Simulation summary

## rhombohedral Fe₂Cr₃O₁₂ (space group R32), element: Li
r²SCAN+U results
average Li intercalation voltage: 3.23 V
specific capacity Q at full Li insertion: 57 mAh/g

## Cs2Ag3InSe4 (space group P42/nnm)
r²SCAN+rVV10 results
formation energy per atom: -0.8 eV atom⁻¹

## mixed-valence perovskite CsAuI₃
HSE06 results
net magnetization: 0.0 μB/atom

## cubic BiIrS (space group P2₁3)
r²SCAN+D4 results
cell volume per atom: 20 Å³/atom

## rhombohedral H₃B₇O₉ (space group R3)
PBE results
ρ_calc: 0.71 g/cc
energy above the convex hull of competing phases: 32 meV atom⁻¹
cohesive energy: 5.99 eV atom⁻¹

## orthorhombic Ca₂Fe₂O₅ (space group Ima2)
PBE results
cell volume per atom: 13 Å³/atom
lab value: Ca2Fe2O5 (Pnma): volume 12.40 Å³/atom (diffraction)

## orthorhombic CoGaS₃ (space group Cmc2₁)
HSE06 results
computed smallest direct gap: 1.76 eV

## tetragonal CeNi₂P₂ (space group I4/mmm)
PBEsol results
log10(TK in K): 3.3
Ce 4f⁰ weight in the Kondo model: 27 %
average 4f hybridisation strength Δ in the 3 eV window just below EF: 128 meV

## tetragonal ordered W₀.₅Mo₀.₅F₃ (space group P4/mmm)
r²SCAN+U results
cell volume per atom: 17 Å³/atom

## monoclinic FeVO₄ (space group Cc)
a study of an altermagnet's splitting in HSE06 (with r²SCAN+U's k-mesh correction) results
remark: from a coarse k-mesh
mean altermagnetic spin-splitting energy calculated with the HSE06 hybrid functional: 0.104 eV

## cubic Ra₂BaUO₆ (space group Fm-3m)
HSE06 results
computed Eg: 4.0 eV

## KTlPb2S3 (space group C2)
HSE06 results
computed Eg: 1.8 eV

## MgGa2 (space group P63/mmc)
PBE results
shear elastic modulus: 8.8 GPa
Young's modulus E: 25 GPa

## cubic BaSrScNbO₆ (space group F-43m)
HSE06 results
net magnetization: 0.0 μB/atom

## tetragonal ordered Cs₀.₅Li₀.₅Cl (space group P-4m2)
HSE06 results
computed smallest direct gap: 6.82 eV

## Cs3Cu2(ClO4)Cl6 (space group Cm)
r²SCAN results
formation energy per atom: -1.1 eV atom⁻¹

## triclinic FeTaV₂O₈ (space group P1)
r²SCAN+U results
ρ_calc: 6.13 g/cc
energy above the convex hull of competing phases: 21 meV atom⁻¹

## triclinic Fe₃(OH)F₅ (space group P1)
r²SCAN+U results
net magnetization: 0.8 μB/atom

## trigonal LiReO₄ (space group P3₁21), gap: HSE06, wavelength: 589, thickness: 500
an independent-particle absorption spectrum (r²SCAN, shifted to HSE06's gap) results
computed energy of the absorption threshold above the fundamental gap: 0.00 eV
polarization anisotropy of the absorption onset: 0.00 eV
optical absorption coefficient α at 589 nm: 0.00 per μm
theoretical maximum solar cell efficiency for a film 500 nm thick: 0.0 %
optical constant n at 589 nm: 1.80
birefringence (λ = 589 nm): 0.008

## hexagonal CaMn₂Ni₃ (space group P6/mmm)
r²SCAN results
maximum magnetic moment on an individual atom: 3.60 μ_B
Js: 1.15 T
absolute DOS spin polarization at EF: 1 %
energy gain of the FM state over the most stable alternative spin configuration: 32.1 meV per magnetic atom

## Ca3TeO6 (space group R-3)
HSE06 results
computed Eg: 5.0 eV

## tetragonal Cr₂AsO₆ (space group P4₂/mnm)
r²SCAN results
ρ_calc: 5.38 g/cc
cohesive energy: 4.92 eV atom⁻¹
DOS at EF: 0.23 per eV per atom

## monoclinic ordered Cs₁.₅Li₀.₅S (space group P2₁/m)
r²SCAN results
net magnetization: 0.0 μB/atom

## orthorhombic Sr₄C₂Cl₅ (space group Immm)
r²SCAN+rVV10 results
formation energy per atom: -2.0 eV atom⁻¹